Simulation summary

Task: estimate the DFT (PBEsol) result for SrCu2Ag3 [#160].
Answer: computed energy band gap 0.00 eV

Task: estimate the DFT (LDA) result for HgPbF6 [#148].
Answer: mean atomic volume 14.4 A^3/atom

Task: estimate the hybrid DFT (HSE06) result for InGaAl2P4 [P-42m] (+0.8% uniaxial strain along [001]).
Answer: computed minimum direct band gap 2.307 eV, E(ε) − E(0) 1.077 meV per atom and longitudinal stress in uniaxial tension (+) or compression (−) 0.702 GPa

Q: What does hybrid DFT (HSE06) give for Lu3SeS2 [#164]?
A: The computed energy band gap is 0.00 eV.

Q: What does r²SCAN+SOC give for In2PSb [#160]?
A: The ΔEf is -0.25 eV/atom.

Task: estimate the hybrid DFT (HSE06) result for Mg6SSe2Te3 [#6].
Answer: computed energy band gap 2.80 eV

Task: estimate the DFT (PBEsol) result for GaPS2Se2 [#5].
Answer: lowest zone-centre optic mode frequency (negative when imaginary) 53.68 cm-1, average high-frequency dielectric constant 6.878 and directionally averaged long-wavelength refractive index 2.623

Task: estimate the DFT (PBEsol) result for InAl6P6As [#160].
Answer: mh* (harmonic average over directions) 0.381 m₀, polycrystalline shear modulus in the Voigt-Reuss-Hill approximation 42.33 GPa, Hill-averaged Young's modulus 108.2 GPa, c11 145.8 GPa and c12 53.25 GPa

Q: What does r²SCAN+D3(BJ) give for KLiGa2S4 [#82] (remark: doubtful: it includes the strain energy of another functional's geometry)?
A: The ΔEf is -1.20 eV/atom.

Task: estimate the DFT (r2SCAN) result for Hg5S2SeTe2 [#12] (constrained to the Sn5S2SeTe2 lattice).
Answer: electronic density of states near the Fermi level (within about 0.2 eV) 0.276 states/eV per atom

Task: estimate the HISS result for C54 RuAl2 (uniaxial ε_[010] = +1.5%, ε⊥ = 0).
Answer: computed energy band gap 0.75 eV
When unstrained RuAl2 (Fddd) is measured, the band gap is 0.3 eV (polycrystal, 95% dense, Arrhenius fit of resistivity above 500 K).

Q: What does DFT (PBEsol) give for PtNiSi [P3m1]?
A: The mean atomic volume is 13.2 A^3/atom.